Calculated properties

- Mg₃AsBi [Cmme], at 2 GPa: DFT (PBE) calculated bandgap energy 0.00 eV
- NaBiSn₂O₆ [P4mm], at 4.5 GPa: MACE-MPA-0 (machine-learned potential) mean atomic volume 13.5 Å³/atom
- InGaO3 [R-3], +1% biaxial strain in the (0001) plane: r2SCAN meta-GGA mean atomic volume 11.3 Å³/atom; vs lab value: unstrained InGaO3 (P63/mmc): volume = 11.42 Å³/atom (diffraction)
- lacunar spinel V₄AlS₈ [F4̄3m], +2.25% shear strain between [001] and [110]: MACE-MPA-0 (machine-learned potential) strain-induced change in total energy 1.320 meV/atom, τ 1.075 GPa